First-principles data

formula & symmetry & case & expt. & method & result \\
\hline
SnGeN2 & Ima2 & Al substituting for Sn, 1 in 8 & - & r²SCAN & lattice constant a 5.632 angstrom; length of lattice vector b 7.740 angstrom; lattice constant c 5.083 angstrom; average bond length at the dopant site (3 nearest neighbors) 1.922 angstrom; change in cell volume per atom -0.649 % \\
rock-salt scandium arsenide & - & - & a = 5.464 Å (rock salt (NaCl-type), 300 K, powder XRD) & r²SCAN & lattice constant a 5.482 angstrom; density 4.833 g/cm3; ⟨d_NN⟩ 2.741 angstrom; mean nearest-neighbour (NN) distance of arsenic for a coordination number of 6 2.741 angstrom \\